Computed values

When RuSi7 (space group R-3) is calculated with r²SCAN, the volume is 16.0 Å³/atom. When Sc3Nb4C3N4 (space group R-3m) is calculated with PBEsol, the volume is 10.9 Å³/atom. We ran r²SCAN on L12 TiPt3 and found that its volume is 15.1 Å³/atom. When it is measured, the volume is 14.80 Å³/atom (diffraction). When Ge5P6 (space group C2/m) is calculated with HSE06, the volume is 24.0 Å³/atom. We ran r²SCAN+rVV10 on NaCaHgBi (space group F-43m) and found that its volume is 27.4 Å³/atom. We ran r²SCAN+rVV10 on Rb2SnCl2F2 (space group Pnma) and found that its volume is 26.0 Å³/atom. When CaIn2P2 (space group P63/mmc) is calculated with r²SCAN+rVV10, the volume is 24.5 Å³/atom. In the lab, it shows a volume of 24.39 Å³/atom (90 K, diffraction). We ran r²SCAN+U on Ba2U3O11 (space group Cm) and found that its volume is 17.0 Å³/atom. We ran r²SCAN+U on Ti2O3 (space group Pnma) and found that its volume is 10.6 Å³/atom. In experiments on Ti2O3 (R-3c), the volume is 10.44 Å³/atom (diffraction). We ran r²SCAN+rVV10 on NbNOF6 (space group I213) and found that its volume is 13.5 Å³/atom. When Sc3MgZr4Tc16 (space group P3m1) is calculated with r²SCAN, the volume is 16.8 Å³/atom. We ran r²SCAN+rVV10 on Cs2LiAlCl6 (space group P-3m1) and found that its volume is 26.1 Å³/atom. We ran r²SCAN on beta-LiAlO2 and found that its volume is 10.1 Å³/atom. Experimentally, LiAlO2 (P41212) has a volume of 10.52 Å³/atom (diffraction). We ran r²SCAN+rVV10 on AuScO2 (space group R-3m) and found that its volume is 13.7 Å³/atom. We ran HSE06+D3 on PbGeAs2 (space group I-42d) and found that its volume is 24.4 Å³/atom. We ran HSE06 on GeO2 (space group I-43m) and found that its volume is 20.6 Å³/atom. As measured, GeO2 (P42/mnm) has a volume of 9.20 Å³/atom (diffraction). We ran r²SCANh on In2Al3As5 (space group I-4m2) and found that its volume is 24.8 Å³/atom. We ran r²SCAN on YAlSi (space group Cmcm) and found that its volume is 19.6 Å³/atom. Measurements on it find a volume of 19.57 Å³/atom (diffraction). We ran r²SCAN on Sr18NiTi8O36 (space group Fmmm) and found that its volume is 13.4 Å³/atom. We ran r²SCAN+rVV10 on rock-salt LiH and found that its volume is 8.0 Å³/atom. As measured, it has a volume of 8.16 Å³/atom (diffraction). We ran optB86b-vdW on Ta5Se8 (space group P-3m1) and found that its volume is 20.8 Å³/atom. We ran PBEsol on Co3Be3SiB2 (space group P-62m) and found that its volume is 8.6 Å³/atom. We ran r²SCAN+U on Ti2NbO3 (space group P-62m) and found that its volume is 11.0 Å³/atom. When Zn2GeO4 (space group R-3) is calculated with HSE06, the volume is 13.4 Å³/atom. As measured, it has a volume of 13.41 Å³/atom (diffraction). When SrBe3O4 (space group P-62c) is calculated with r²SCAN, the volume is 10.2 Å³/atom. In experiments on SrBe3O4 (P-62c), the volume is 10.21 Å³/atom (diffraction). We ran r²SCAN on Ce4PdGa12 (space group Im-3m) and found that its volume is 19.5 Å³/atom. We ran r²SCAN on Mg2RuO4 (space group Fd-3m) and found that its volume is 10.8 Å³/atom. When Ba6V4SeS15 (space group Cc) is calculated with r²SCAN, the volume is 29.4 Å³/atom. When Sn5PoTe4 (space group R3m) is calculated with r²SCAN+rVV10, the volume is 32.4 Å³/atom. When AgSbO3 (space group Fd-3m) is calculated with r²SCAN, the volume is 13.6 Å³/atom. In the lab, it shows a volume of 13.44 Å³/atom (298 K, diffraction). When CuCd2AlSe4 (space group I-42m) is calculated with r²SCAN+rVV10, the volume is 24.7 Å³/atom. When YbFe2F6 (space group P42/mnm) is calculated with r²SCAN+U, the volume is 13.7 Å³/atom.